DFT results

crystal & symmetry & experiment & functional & volume [Å³ per atom] \\
\hline
MnIr5 & Cmmm & - & r²SCAN & 14.0 \\
NdCo4B4 & P42/n & volume 10.61 Å³/atom (diffraction) & r²SCAN & 10.4 \\
Y6Co2Pd & Immm & - & r²SCAN & 24.4 \\
barite-type CaSO4 & Pnma & CaSO4 (Cmcm): volume 12.72 Å³/atom (diffraction) & r²SCAN & 11.8 \\
WRu3Ga2 & P4/mmm & - & r²SCAN & 13.9 \\
Sr3In3Al2 & C2/m & - & r²SCAN & 30.5 \\
TbRh2Ge2 & I4/mmm & volume 17.43 Å³/atom (diffraction) & r²SCAN & 17.4 \\
C26H16N6 & P-1 & volume 11.52 Å³/atom (299 K, diffraction) & r2SCAN+rVV10 & 10.5 \\